Computed values

- Ge3S5Se (Cm): HSEsol calculated smallest direct gap 0.952 eV
- rhombohedral SrZrO₃ (strontium zirconium oxide) (#167): HLE17 calculated smallest direct gap 4.211 eV
- tetragonal Li₅PSe (#123): SCAN calculated smallest direct gap 2.542 eV
- trigonal Zn₂Cd₄SeTe₅ (#156): revPBE0 calculated smallest direct gap 2.034 eV
- chalcostibite copper antimony disulphide, -2.4% (001) biaxial strain, out-of-plane dimension fixed: DD-r2SCANH calculated smallest direct gap 1.758 eV; vs measured: unstrained CuSbS2 (orthorhombic chalcostibite, Pnma): smallest direct gap = 1.41 eV (powder, UV-VIS-NIR diffuse reflectance)
- GeSi5 (P3m1), -1.5% biaxial strain in the (0001) plane: HSE calculated smallest direct gap 2.361 eV
- tetragonal CaCuTeF (#129), +1.5% isotropic strain within the (001) plane: vdW-DF3-opt2 calculated smallest direct gap 1.678 eV
- Be2Cd3Se5 (R3m): DD-r2SCANH calculated smallest direct gap 2.298 eV
- monoclinic Sr₂AuBiO₆ (#12): DD-PBE0+SOC calculated smallest direct gap 3.393 eV
- rhombohedral BaAs₂B₂O₇ (#155): DD-PBE0 calculated smallest direct gap 6.646 eV
- PbSiO4 (Cmmm): evGW0@r2SCAN calculated smallest direct gap 1.230 eV
- monoclinic AlInSi₂S₆ (#8): MVS calculated smallest direct gap 2.148 eV
- orthorhombic Sr₂SnO₄ (distrontium stannate) (#64), -2% isotropic strain within the (100) plane: DD-RSH-CAM calculated smallest direct gap 6.699 eV; vs measured: unstrained Sr2SnO4 (Cmce): optical gap = 4.6 eV (roughly, at an unstated temperature, by optical absorption)
- monoclinic HfZrS₄ (#10), -1.6% isotropic strain within the (001) plane: HSE06+D3(BJ) calculated smallest direct gap 1.745 eV
- orthorhombic PbSnSeS (#25), +3% (100) biaxial strain, out-of-plane dimension fixed: HSE calculated smallest direct gap 0.275 eV
- NaCaCdSb (F-43m), on the lattice of NaCaCdBi: SCAN+rVV10 calculated smallest direct gap 0.209 eV
- trigonal SiGe (#156): HSE calculated smallest direct gap 1.073 eV
- HfZrSi2O8 (I-4), -1.2% biaxial strain in the (001) plane: HSE calculated smallest direct gap 6.424 eV
- rhombohedral Sb₂S₂Se (#166), -2.25% (0001) biaxial strain, out-of-plane dimension fixed: HSE06+D3 calculated smallest direct gap 0.924 eV, mean in-plane stress, positive in tension -3.049 GPa; vs measured: Sb2S2Se (alloy, Pnma): band gap = 1.42 eV (film, optical transmission)
- orthorhombic MgGe₂S₂Se (#71): r2SCAN0 calculated smallest direct gap 1.931 eV
- tetragonal CuGaI₄ (#82), at a pressure of 1.5 GPa: HSE calculated smallest direct gap 3.004 eV
- orthorhombic Cl₃F (#36), at a pressure of 2 GPa: DSH calculated smallest direct gap 6.291 eV
- cubic LiScPtSi (#216): LDA (VWN) calculated smallest direct gap 1.635 eV
- cubic TiMnRhSn (#216): optB88-vdW (remark: doubtful: the gap is so narrow that the bands may be crossed or inverted) calculated smallest direct gap 0.089 eV